Calculated properties

| Crystal | Space group | System | experiment | Method | Remark | Result |
|---|---|---|---|---|---|---|
| cubic perovskite calcium hafnate | Pm-3m, #221 | at 6 GPa | - | DFT-PBEsol | - | volume 13 Å³/atom |
| skippenite (Bi2Se2Te) | - | - | volume = 29.43 Å³/atom (diffraction) | DFT (LDA) | - | volume 29 Å³/atom |
| gallium(II) sulfide (GaS) | - | free-standing 2D crystal | - | DFT-r2SCAN | - | electron affinity (EA) 3.6 eV |
| tungsten molybdenum chromium nitride (W2MoCrN4) | P-3m1, #164 | - | - | DFT-PBEsol | doubtful | theoretical energy band gap 0.0 eV |
| SnPtTe4 | P2/m | -2.4% uniaxial strain along [010] | - | DFT-PBE | - | DOS within ~0.2 eV of EF 0.338 states/eV per atom; strain energy per atom 3.762 meV/atom; uniaxial normal stress (compression negative) -1.671 GPa |
| AuGa intermetallic | Pnma, #62 | - | volume = 17.14 Å³/atom (diffraction) | PET-OMAD-S (machine-learned potential) | - | volume 17 Å³/atom |
| hexagonal lanthanum(III) oxide | P-3m1, #164 | - | La2O3 (Ia-3): volume = 18.62 Å³/atom (diffraction) | MACE-MPA-0 (machine-learned potential) | - | volume 17 Å³/atom |
| Ta3Mo3Co7 intermetallic | R3m, #160 | - | - | MACE-MPA-0 (machine-learned potential) | - | elastic stiffness constant C44 74.67 GPa |